DFT results

Q: What does RS-DDH give for wurtzite-derived Mg2PN3 (uniaxially strained by +1.5% along [001], zero transverse strain)?
A: The calculated bandgap energy is 5.65 eV.
In the lab, unstrained Mg2PN3 (Cmc21) shows a band gap of 5.3 eV (powder, N K-edge X-ray emission and absorption spectroscopy).

Task: estimate the DFT (LDA) result for D022 NbPd3 (space group I4/mmm) (+2.4% biaxial strain in the (001) plane, other dimensions held).
Answer: calculated bandgap energy 0.00 eV

Q: What does GAM give for C4H12Sb10S8 (space group P-1) (P = 2 GPa)?
A: The calculated bandgap energy is 0.65 eV.

Q: What does AM05 give for Pt2SnGeSe2 (space group P21) (-1.5% (001) biaxial strain)?
A: The calculated bandgap energy is 0.25 eV.

Task: estimate the HISS result for C2N2S2Se (space group Pnma) (+3.6% (001) biaxial strain).
Answer: calculated bandgap energy 3.71 eV

Q: What does HSE06+D3(BJ) give for C12H8N2Te4 (space group P-1) (+1% (001) biaxial strain)?
A: The calculated bandgap energy is 0.00 eV.

Task: estimate the HSE12s result for intermetallic Ag7Al (space group Pmmm).
Answer: calculated bandgap energy 0.00 eV

Task: estimate the r2SCAN+rVV10 result for Pd3SeS5 (space group R3).
Answer: calculated bandgap energy 0.00 eV

Task: estimate the hybrid DFT (HSE06) result for FrRb2VTe4 (francium rubidium vanadium telluride) (space group I-42m) (in the FrRb2TaTe4 lattice).
Answer: calculated bandgap energy 1.58 eV

Q: What does BEEF-vdW give for Ca2Cu3PdGe2P2 (space group C2) (+0.8% (001) biaxial strain)?
A: The calculated bandgap energy is 0.00 eV.

Task: estimate the HISS result for intermetallic RuAu4Cu3 (space group Pmmm).
Answer: calculated bandgap energy 0.00 eV

Q: What does hybrid DFT (HSE06) give for NbMoSiC3 (space group P3m1)?
A: The calculated bandgap energy is 0.00 eV.